crystal, space group, case, measured, theory, remark, result
full-Heusler Co2FeGe, -, -, "formation enthalpy = -0.12 eV per atom (give or take 0.022, at 298 K, by direct synthesis calorimetry)", "PET-OMat (a learned potential that was trained on PBE), at its own relaxed structure and not DFT's", -, formation energy -0.17 eV/atom
columbite nickel niobate, -, geometry optimized at the r²SCAN+U level, band gap = 2.2 eV (columbite-type orthorhombic), CAM-B3LYP, -, calculated band gap 7.24 eV
marcasite-type ruthenium diantimonide, -, -, "Debye temperature = 359 K (single crystal, calorimetric, specific heat)", HSE06, -, Debye temperature 386 K
zinc-blende ZnS, F-43m, -, highest zone-centre phonon = 277 cm⁻¹ (Raman scattering at room temperature), r²SCANh, without LO-TO splitting, highest zone-center phonon 275 cm-1
europium oxysulfate, C2/c, -, "Debye temperature = 360 K (powder, calorimetric, common value for Y, La and Eu compounds, +/-50 K, heat-pulse calorimetry)", HSE06+D3, -, Debye temperature 414 K
aluminum antimonide, -, -, electronic permittivity = 10.2 (optical dielectric constant), B3LYP, -, electronic permittivity 10.0
rock-salt lanthanum phosphide, Fm-3m, r2SCAN-optimized structure, -, LC-ωPBE, -, calculated least direct gap 4.64 eV
CeCu2Si2, I4/mmm, -, -, revPBE, -, elastic constant C33 179 GPa; elastic constant C44 89.0 GPa; elastic constant C66 63.3 GPa
cesium tetrachloromercurate, Pnma, -, "a = 9.814, b = 7.602, c = 13.42 Å (295 K, diffraction, on the paper's own axes)", MS2, -, lattice constant a 9.924 Å; lattice constant b 7.596 Å; lattice constant c 13.816 Å
cubic iron germanide, -, -, "band gap = 0 eV (a metal, no gap)", HSE06+D3, -, calculated band gap 0.00 eV
double perovskite lanthanum magnesium titanate, -, -, -, r²SCAN0, -, formation energy -3.65 eV/atom
zircon (ZrSiO4), -, r2SCAN-optimized structure, "band gap = 6.5 eV (body-centred tetragonal, approximate)", r²SCAN0, -, calculated band gap 7.63 eV
K3Nb2AsSe11, Cc, -, -, SCAN, -, lattice constant a 15.006 Å; lattice constant b 13.106 Å; lattice constant c 9.982 Å; cell angle β 99.98 degrees
CuAl2-type Zr2Ni, -, -, formation enthalpy = -93.5 kJ/mol (by direct synthesis calorimetry), HSE06+D3, -, formation energy -0.30 eV/atom
montebrasite (LiAl(PO4)(OH)), -, -, -, HSE06, -, electronic permittivity 2.59
cesium manganese bromide, P63/mmc, -, "ordered moment = 3.5 μB (CsNiCl3 type, for Mn, 4.5 K)", vdW-DF3-opt2, -, spin moment of Mn 4.32 μB
cadmium telluromolybdate, P-421m, r2SCAN+rVV10 optimized structure, band gap = 3.59 eV (tetragonal), G0W0 from r²SCAN, -, calculated least direct gap 5.05 eV
tungsten tetrachloride, C2/m, -, -, PBE, -, magnetic moment 0.00 μB/atom
LuCo3, R-3m, -, -, MS2, -, formation energy -0.14 eV/atom
Li2Mo2O5(SeO3)2, Pmn21, -, -, r2SCAN, -, cohesive energy 4.71 eV per atom
orthorhombic calcium stannate, -, -, "a = 3.93 Å (E2_1 (perovskite type), on the paper's own axes)", BLYP, -, lattice constant a 5.800 Å; lattice constant b 8.076 Å; lattice constant c 5.627 Å
α-boron suboxide, -, -, -, r²SCAN+D3, -, calculated band gap 2.15 eV
Zr2Ag, I4/mmm, -, volume = 21.08 Å³/atom (diffraction), r²SCANh, -, volume 21.3 Å³/atom
Ba4B11O20F, Cmc21, -, -, vdW-DF3-opt2, -, formation energy -2.86 eV/atom
rhombohedral cuprous ferrite, -, -, "highest zone-centre phonon = 692 cm⁻¹ (delafossite 3R rhombohedral, single crystal, 300 K, polarized micro-Raman)", PBE+U, without LO-TO splitting, highest zone-center phonon 639 cm-1
thorium oxyselenide, P4/nmm, r2SCAN-optimized structure, "band gap = 1.65 eV (single crystal, single-crystal optical absorption)", CAM-B3LYP, -, calculated least direct gap 4.41 eV
orthorhombic osmium diboride, Pmmn, -, volume = 9.18 Å³/atom (diffraction), AM05, -, volume 9.0 Å³/atom
La2Ti2O7, P21, on the r2SCAN+rVV10 structure, -, r2SCAN, "of the electrons alone, at long wavelengths", refractive index 2.28; birefringence 0.107
Ti2CS, P63/mmc, -, "bulk modulus = 140 GPa (hexagonal MAX phase, polycrystal, 298 K, sound velocities)", "r²SCAN, Reuss's bound at 300 K", -, bulk modulus 181 GPa
aluminum arsenide, -, -, "longitudinal speed of sound = 5.7 km/s (approximate, derived from GaAs/AlAs superlattice line frequencies with elastic model, along growth axis, Raman folded acoustic phonons), Debye temperature = 417 K (sphalerite)", MS2, -, longitudinal speed of sound 6.08 km/s; transverse speed of sound 3.49 km/s; Debye temperature 404 K
RbCaF3, Pm-3m, -, volume = 17.56 Å³/atom (diffraction), rVV10, -, volume 17.8 Å³/atom
rutile-type zinc fluoride, -, -, formation enthalpy = -736.4 kJ/mol (298 K), OFR2, -, formation energy -2.30 eV/atom